[PBEsol] AgAuIn₃ (C2, #5): volume = 22.5 Å³ per atom
[PBE] B1 zinc(II) oxide: volume = 10.2 Å³ per atom [experiment: ZnO (P63mc): volume = 11.90 Å³/atom (293 K, diffraction)]
[r2SCAN+rVV10] Ag3Sb (Pmm2), +2% uniaxial strain along [001]: volume = 19.5 Å³ per atom [experiment: unstrained Ag3Sb (Pmm2): volume = 18.93 Å³/atom (diffraction)]
[PET-MAD-S 1.6 (machine-learned potential)] C₆Si₅Sn (P3m1, #156), (10-10) plane strained biaxially by -0.75%: volume = 11.2 Å³ per atom
[CHGNet 0.3.0 (machine-learned potential)] IrNbO₈Ru₂ (Imm2, #44), under 10 GPa: volume = 10.9 Å³ per atom
[rev-vdW-DF2] β-germanium(IV) bromide, (001) plane strained biaxially by +1.5%: volume = 35.0 Å³ per atom [experiment: unstrained GeBr4 (P21/c): volume = 34.68 Å³/atom (93 K, diffraction)]
[PBEsol+D3(BJ)] Li4Sb3Br3 (Cm): volume = 25.1 Å³ per atom
[PET-OMat-S (machine-learned potential)] Si₄TaTi (F222, #22): volume = 14.4 Å³ per atom
[r2SCAN] CNZr₂ (C2/m, #12): volume = 12.6 Å³ per atom
[vdW-DF] Ti (P6/mmm): volume = 17.6 Å³ per atom [experiment: Ti (P63/mmc): volume = 17.64 Å³/atom (diffraction)]
[PBEsol] Ba₂CaO₉Ti₃ (P-3m1, #164): volume = 12.1 Å³ per atom
[PBEsol] LaIrGe (I41md), +0.8% uniaxial strain along [001]: volume = 22.1 Å³ per atom
[PBE+D3(BJ)] As (Pm-3m): volume = 19.4 Å³ per atom [experiment: As (R-3m): volume = 21.33 Å³/atom (78 K, diffraction)]
[optB88-vdW] rock-salt hafnium monocarbide: volume = 12.5 Å³ per atom
[PET-OMat-S (machine-learned potential)] cubic perovskite caesium cadmium fluoride, (111) plane strained biaxially by +1%: volume = 19.2 Å³ per atom
[PBEsol] InGaAl2N4 (P-6m2), at 4 GPa: volume = 11.3 Å³ per atom
[WC] GeLa₂O₇Si (Cm, #8): volume = 15.1 Å³ per atom
[optB88-vdW] GeO₆Si₂ (C222, #21), -1% strain applied along the [100] axis: volume = 14.6 Å³ per atom
[PET-MAD-S 1.6 (machine-learned potential)] HfO₆PbSrTi (Pmm2, #25), -2.4% strain applied along the [100] axis: volume = 13.2 Å³ per atom
[PBE] HfO₆Sr₂Ti (Amm2, #38), (001) plane strained biaxially by -2%: volume = 13.1 Å³ per atom
[PW91] TaGe2 (P6222), +2.25% biaxial strain in the (0001) plane: volume = 17.2 Å³ per atom [experiment: unstrained TaGe2 (P6222): volume = 15.79 Å³/atom (diffraction)]
[PBE] tantalum monophosphide (TaP) (P-6m2, #187): volume = 16.0 Å³ per atom
[r2SCAN] D023 hafnium trialuminide (I4/mmm, #139), (110) plane strained biaxially by +3%: volume = 17.7 Å³ per atom
[LDA] tantalum nickel sulfide (Ta₂NiS₅) (Cmcm, #63), (010) plane strained biaxially by +1%: volume = 18.2 Å³ per atom